HSE06+D3 gives IrLaSSe$_2$ (Pnma, no. 62) a net magnetic moment μ of 0.0 μB/atom.
DFT-LDA predicts that CoTiTe (F-43m) has a shear modulus of 58 GPa and an elastic modulus (E) of 155 GPa.
HSE06 hybrid DFT gives GeNa$_{16}$Te$_{12}$Tl$_4$ (I23, no. 197) a ΔE$_f$ of -0.8 eV atom⁻¹.
r2SCANh gives O$_2$TeY$_2$ (I4/mmm, no. 139) a computed direct band gap of 3.28 eV, a computed SOC-corrected band gap of 1.88 eV, a crystal density of 5.86 g/cm3 and a decomposition energy (negative if stable) of -111 meV/atom.
r2SCAN+rVV10 predicts that CdSbAs (I212121) has a net magnetic moment μ of 0.0 μB/atom.
vdW-DF3-opt2 gives Ga3SiAsTeSe2 (P3m1) a computed direct band gap of 0.39 eV.
Ziman's formula (on r2SCAN's electron-phonon coupling, with PBEsol's spin-orbit correction) predicts that RhSn (P2$_1$3, no. 198) has a temperature coefficient of the phonon-limited resistivity at 300 K (r2SCAN, with any spin-orbit correction) of 0.355 % per K.
r2SCAN meta-GGA gives B$_6$ScTi$_2$ (R$\bar{3}$m, no. 166) a ΔE$_f$ of -1.0 eV atom⁻¹.
r2SCAN meta-GGA predicts that a (10$\bar{1}$0)-oriented surface of VW$_4$ (R$\bar{3}$m, no. 166) has an E$_{surf}$ of 3.8 J/m2.
r2SCAN+rVV10 predicts that L12 Ag$_3$In has a shear modulus of 24 GPa and an elastic modulus (E) of 68 GPa. Experimentally, Ag3In (alloy, P63/mmc) has a Young's modulus of 82.3 GPa (303 K, nanoindentation).
HSE06 hybrid DFT predicts that As$_2$Ba$_2$ClLa (P$\bar{3}$m1, no. 164) has a mean atomic volume of 34 Å³/atom.
Boltzmann equation in PET-MAD, on a structure that the potential relaxed and DFT didn't gives Na$_4$O$_5$Te (P2$_1$/c, no. 14) (temperature: 300) an orientationally averaged κ$_{ph}$ at T = 300 K from the BTE with MLIP force constants of 3.55 W m-1 K-1, a maximum directional lattice thermal conductivity κ$_{lat}$ at T = 300 K (BTE with MLIP force constants) of 3.98 W m-1 K-1, a lowest principal lattice thermal conductivity (LTC) at 300 K from a phonon BTE calculation with a machine learning potential (MLP) of 3.13 W m-1 K-1, a lattice thermal conductivity anisotropy ratio κ$_{max}$/κ$_{min}$ at 300 K (BTE, machine-learned potential) of 1.27, a direction-averaged LTC in the isotopically pure limit at 300 K (MLP-based phonon BTE) of 3.56 W m-1 K-1 and an average phonon broadening relative to mode frequency at 300 K from the BTE with a machine-learning force field of 2.37 %.
Boltzmann equation in r2SCAN predicts that As$_2$O$_6$Pb (P6$_3$/mcm, no. 193) (temperature: 300) has a BTE-calculated mean phonon thermal conductivity κ$_{ph}$ at 300 K using the r²SCAN functional of 9.30 W m-1 K-1, a smallest principal value of the lattice thermal conductivity tensor at 300 K calculated with the r²SCAN functional of 4.16 W m-1 K-1, a κ$_L$,max/κ$_L$,min (r2SCAN, 300 K) of 2.9, a mean relative phonon linewidth at 300 K (r2SCAN) of 1.1 % and a fractional contribution of intermode tunnelling to κ$_{ph}$ at T = 300 K from the phonon Boltzmann equation in r2SCAN of 3.34 %.
Boltzmann equation in r2SCAN+U, with Au's mass set to 107.9 predicts that AuCo$_2$CuO$_4$ (P$\bar{6}$m2, no. 187) (temperature: 300, mass of: Au, mass: 107.9) has a r2SCAN+U Boltzmann-transport lattice thermal conductivity κ$_{lat}$ at 300 K, averaged over x, y and z, with the mass of one element artificially changed of 76.54 W m-1 K-1, a κ$_L$ along the highest-κ$_L$ direction with one element's mass modified (BTE, r²SCAN+U, 300 K) of 88.00 W m-1 K-1, a lattice thermal conductivity along the least conductive direction at 300 K (BTE, r2SCAN+U, atomic mass of one element modified) of 53.63 W m-1 K-1, a ratio of κ$_{ph}$ in the most conductive direction to that in the least conductive at 300 K with one element assigned a different mass (BTE, r2SCAN with Hubbard U) of 1.64, an average κ$_L$ without isotope scattering at 300 K (r2SCAN+U BTE, one element's mass changed) of 77.56 W m-1 K-1 and an average phonon linewidth-to-frequency ratio at 300 K from the r2SCAN+U Boltzmann transport equation with the mass of one element modified of 1.32 %.
r2SCAN meta-GGA predicts that NaO$_2$V (R$\bar{3}$m, no. 166) has a mean atomic volume of 10 Å³/atom.
r2SCAN meta-GGA predicts that a (10$\bar{1}$4)-oriented surface of B$_4$C$_3$W$_5$ (R3m, no. 160) has an E$_{surf}$ of 3.0 J/m2.
r2SCAN meta-GGA gives Co$_3$S$_4$Zn (P$\bar{4}$m2, no. 115) a crystal density of 4.20 g/cm3, a decomposition energy (negative if stable) of 12 meV/atom and an E$_{coh}$ per atom of 4.05 eV atom⁻¹.
r2SCAN meta-GGA gives Ti3ReO8 (P2/m) a ΔE$_f$ of -2.9 eV atom⁻¹.
G0W0 with spin-orbit coupling predicts that Ga$_2$InN$_3$ (Cc, no. 9) has a computed band gap of 2.0 eV.
HSE06+D3 gives wurtzite CdS a ΔE$_f$ of -0.7 eV atom⁻¹. Measurements on it find a formation enthalpy of -161.92 kJ/mol (298 K).
HSE06 hybrid DFT gives Bi$_2$InK$_3$S$_6$ (C2/m, no. 12) an ω$_{max}$(Γ) in HSE06 without LO-TO splitting of 267 1/cm, an IR intensity of the strongest mode (HSE06) of 1671 km/mol per formula unit, a total IR intensity per unit volume (HSE06) of 19.40 km/mol per Å³, a fraction of the total IR intensity in the strongest line (HSE06) of 27 % and a ν (strongest IR line, HSE06) of 141 1/cm.
r2SCAN meta-GGA gives lime (CaO) a −ΔE$_{rxn}$ with H2O(s) of 0.52 eV per molecule and a first-step mass uptake from ice of 32.1 %.
r2SCAN+rVV10 predicts that a (112)-oriented surface of AgCdInS$_3$ (Cm, no. 8) has an E$_{surf}$ of 0.6 J/m2.
r2SCAN, on the structure from HSEsol predicts that BaS$_4$SbY (Pnma, no. 62) has an ε$_∞$ (r2SCAN) of 7.28.
DD-r2SCANH predicts that AlO$_3$Sc (Pna2$_1$, no. 33) has a DD-r2SCANH minimum direct gap minus fundamental gap of 0.14 eV.
r2SCAN meta-GGA gives a (10$\bar{1}$0)-oriented surface of OsReTaTi (R$\bar{3}$m, no. 166) an E$_{surf}$ of 3.5 J/m2.
r2SCAN, at 300 K with vibrations predicts that Al16Sb15Te (I-43m) has a vibrationally corrected r²SCAN volume at 300 K of 29.68 Å³/atom.
HSE06 hybrid DFT predicts that ScTi(BO3)2 (P21/c) has a ΔE$_f$ of -3.0 eV atom⁻¹.
HSE06, on the structure from r2SCAN+U gives CrNbO$_4$ (P$\bar{4}$2$_1$m, no. 113) a HSE06 electronic dielectric constant of 5.37.
r2SCAN+rVV10 gives Al$_2$AuCs$_3$Fe$_2$H$_{12}$ (P$\bar{1}$, no. 2) a net magnetic moment μ of 0.0 μB/atom.
full matrix elements in PBEsol, on HSE06's bands gives Be$_3$CdSe$_4$ (I$\bar{4}$2m, no. 121) (carriers: holes) a hole mobility μ$_h$ (full matrix elements) of 170 cm² V⁻¹ s⁻¹.
HSE06+D3 predicts that AgNO3 (P212121) has a ΔE$_f$ of -0.2 eV atom⁻¹. Experimentally, AgNO3 (Pbca) has a formation enthalpy of -124.4 kJ/mol (298 K).